We ran LAK on wurtzite ZnSe (P63mc) and found that its cell volume per atom is 23.8 Å³/atom. Experiment gives ZnSe (P63mc) a volume of 22.39 Å³/atom (diffraction).

When trigonal InScYN3 (P3m1) is calculated with r²SCAN, the electron effective mass m* is 0.55 m0.